| Formula | Symmetry | System | observed | Functional | Remark | Result |
|---|---|---|---|---|---|---|
| B₅N₂SbPAs | Cm, No. 8 | - | - | BEEF-vdW | - | formation enthalpy 0.1 eV/atom |
| NbCo2 | Fd-3m | - | band gap 0 eV (MgCu2 type, a metal, no gap) | DFT-LDA | - | calculated energy band gap 0.0 eV |
| NbPt | P4/mmm, No. 123 | - | - | r2SCAN+SOC | - | DOS within ~0.2 eV of E_F 0.554 states/eV per atom; mean carrier speed at the Fermi energy 6.296 10⁵ m/s |
| AgInCl₄ | I4̄, No. 82 | - | - | GGA-PBEsol | doubtful | harmonic average of the effective mass of holes over crystal directions 2.052 m_0 |
| InGa₃PBi₃ | Amm2, No. 38 | - | - | GGA-PBEsol | - | lowest zone-center optical phonon frequency (negative if imaginary) 11.21 cm⁻¹ |
| BiAlO₃ | Cm, No. 8 | - | - | r2SCAN meta-GGA | - | formation enthalpy -2.3 eV/atom |
| V3Cr | P4/mmm | - | - | DFT-LDA | without LO-TO splitting | highest optical phonon frequency at Γ 311 cm⁻¹ |
| SnGeO₄ | I4₁md, No. 109 | - | - | r2SCAN+rVV10 | - | mean atomic volume 11 Å³ per atom |
| Hg₂Te₂Se₃S | Cm, No. 8 | (001) biaxial strain, ε = +0.75% | - | r2SCAN+D3(BJ) | - | lowest zone-center optical phonon frequency (negative if imaginary) -52.64 cm⁻¹ |
| InAl₂GaBAs₅ | Cm, No. 8 | - | - | PET-MAD-S 1.6 (machine-learned potential) | - | formation enthalpy -0.3 eV/atom |
| Ta₈ZrNb | P1̄, No. 2 | - | - | GGA-PBEsol | - | bulk modulus B 186 GPa |
| CaCN₂ | P6₃/mmc, No. 194 | - | CaCN2 (R-3m): volume 14.54 Å³/atom (diffraction) | DFT-LDA | - | mean atomic volume 14 Å³ per atom |